{"compound": "CsNaMg2Sb2", "space_group": "P4mm", "method": "DFT (r2SCAN)", "cell volume per atom [Å^3/atom]": 35}
{"compound": "Mo2N", "space_group": "P-31m", "method": "hybrid DFT (HSE06)", "cell volume per atom [Å^3/atom]": 12, "measured": "Mo2N (I41/amd): volume 11.76 Å³/atom (diffraction)"}
{"compound": "HfZrNb2V4Ge4", "space_group": "I4mm", "method": "HISS", "cell volume per atom [Å^3/atom]": 16}
{"compound": "rhombohedral BBe₂F₂FrO₃", "space_group": "#155", "system": "biaxially strained by +1% in the (0001) plane", "method": "BEEF-vdW", "cell volume per atom [Å^3/atom]": 15}
{"compound": "orthorhombic Cu₂GeHgS₂Te₂", "space_group": "#42", "method": "r2SCAN+SOC", "cell volume per atom [Å^3/atom]": 24}
{"compound": "tetragonal HfZn₃", "space_group": "#123", "method": "HSEsol+SOC", "cell volume per atom [Å^3/atom]": 16}
{"compound": "tetragonal gold(III) phosphate (AuPO₄)", "space_group": "#82", "method": "PET-MAD-S 1.6 (machine-learned potential)", "cell volume per atom [Å^3/atom]": 12}
{"compound": "monoclinic SSeTeZn₃", "space_group": "#9", "method": "DFT (r2SCAN)", "cell volume per atom [Å^3/atom]": 23}
{"compound": "monoclinic CdHg₂S₅SeZn₃", "space_group": "#8", "method": "hybrid DFT (HSE06)", "cell volume per atom [Å^3/atom]": 23}
{"compound": "orthorhombic AgIrNbPt", "space_group": "#47", "method": "vdW-DF3-opt2", "cell volume per atom [Å^3/atom]": 16}
{"compound": "cubic AsPdRu", "space_group": "#216", "method": "DFT (PBEsol)", "cell volume per atom [Å^3/atom]": 16}
{"compound": "tetragonal CuF₂O₂Sr₂", "space_group": "#139", "method": "hybrid DFT (HSE06)", "cell volume per atom [Å^3/atom]": 14}
{"compound": "trigonal H₆K₂Sn", "space_group": "#164", "method": "DFT-LDA", "cell volume per atom [Å^3/atom]": 13}
{"compound": "cubic AuClNa₂", "space_group": "#225", "method": "DFT-LDA", "cell volume per atom [Å^3/atom]": 21}
{"compound": "CuInTe2", "space_group": "I-42d", "method": "DFT (r2SCAN)", "cell volume per atom [Å^3/atom]": 30, "measured": "volume 29.33 Å³/atom (diffraction)"}
{"compound": "trigonal BiCuIn₂Sn", "space_group": "#156", "method": "optB88-vdW", "cell volume per atom [Å^3/atom]": 28}
{"compound": "trigonal Au₂MoPd₂", "space_group": "#164", "method": "SevenNet-l3i5 (machine-learned potential)", "cell volume per atom [Å^3/atom]": 16}
{"compound": "rhombohedral BiIn₂S", "space_group": "#166", "method": "DFT-LDA", "cell volume per atom [Å^3/atom]": 25}
{"compound": "halite (sodium chloride)", "system": "biaxially strained by +1.6% in the (110) plane", "method": "DFT (r2SCAN)", "cell volume per atom [Å^3/atom]": 22, "measured": "unstrained NaCl (Fm-3m): volume 22.43 Å³/atom (298 K, diffraction)"}
{"compound": "cubic In₂NV₆", "space_group": "#225", "method": "PET-OMAD-S (machine-learned potential)", "cell volume per atom [Å^3/atom]": 13}
{"compound": "beta-HgS", "space_group": "F-43m", "system": "+0.5% uniaxial strain along [001]", "method": "optPBE-vdW", "cell volume per atom [Å^3/atom]": 27, "measured": "unstrained HgS (F-43m): volume 25.05 Å³/atom (diffraction)"}
{"compound": "monoclinic Au₂CuSn", "space_group": "#6", "method": "MACE-MPA-0 (machine-learned potential)", "cell volume per atom [Å^3/atom]": 20}
{"compound": "K4Li4Te3Se", "space_group": "Pm", "method": "DFT (PBEsol)", "cell volume per atom [Å^3/atom]": 27}
{"compound": "monoclinic AgC₂CuN₂O₂", "space_group": "#12", "method": "MACE-MPA-0+D3(BJ) (machine-learned potential)", "remark": "doubtful: it relaxed to a cell whose proportions differ from the given one's by over 8%", "cell volume per atom [Å^3/atom]": 14}